Calculated properties

- CaB2Te4 (I4/m): HSE06 mean atomic volume 28.4 Å³ per atom
- TaNb₂VN₄ (#25), +2% biaxial strain in the (001) plane: r2SCAN mean atomic volume 10.6 Å³ per atom
- LaPd₃B (#221): PBEsol (remark: doubtful) mean atomic volume 16.4 Å³ per atom; vs observed: volume = 15.13 Å³/atom (diffraction)
- TiRuRhAl (#216), +1.2% biaxial strain in the (110) plane: PBEsol mean atomic volume 13.9 Å³ per atom
- Mo₈Zn (#139): PET-OMat-S (machine-learned potential) mean atomic volume 15.6 Å³ per atom
- Li₂CaMgF₆ (#146): SevenNet-l3i5 (machine-learned potential) mean atomic volume 11.6 Å³ per atom
- Sc₄N₂Te₃ (#62): r2SCAN mean atomic volume 22.7 Å³ per atom
- CsLaSTe (#160), -2.4% biaxial strain in the (0001) plane: N12 mean atomic volume 35.6 Å³ per atom